First-principles data

| compound | symmetry | system | functional | result | expt. |
|---|---|---|---|---|---|
| ordered Cd0.5Hg0.5Se0.25Te0.75(11-20) surface | R3m, No. 160 | 6.9 Å film | DFT (PBE) | electron affinity 4.26 eV | - |
| Cs2AgTiF6 | Fm-3m, No. 225 | - | DFT (PBE) | largest spin moment on one atom 0.889 μB | - |
| ordered Hf0.5Zr0.5SiO4 | I-4m2, No. 119 | - | DFT (PBE) | lattice constant a 6.660 Å; lattice constant c 6.018 Å; density 5.646 g/cm³; mean distance to the nearest neighbour 1.723 Å; mean distance from Si to its 4 nearest neighbours 1.639 Å | - |
| In5P3As2 | Cm | (010) surface, 8.6 Å film | PET-MAD-S 1.6 (machine-learned potential) | surface energy 0.65 J/m2 | - |
| MnP-type nickel monosilicide(001) surface | Pnma, No. 62 | 11.3 Å film | DFT (PBE) | surface energy 1.90 J/m2 | - |
| Mg4AsBr5 | P-62m | - | r2SCAN meta-GGA | mean electron mass 0.27 m_e | - |
| GeAsSe | - | Al substituting for Ge (site 2 of 2) in a sheet, 1 in 8 | HSE03 | calculated widest gap near the Fermi level 2.191 eV; calculated gap between filled and empty levels 0.107 eV; net spin moment of the cell 1 μB; largest spin moment on one atom 0.077 μB | - |
| nickel | - | - | MACE-MPA-0 (machine-learned potential) | volume 10.9 Å³/atom | volume = 10.94 Å³/atom (diffraction) |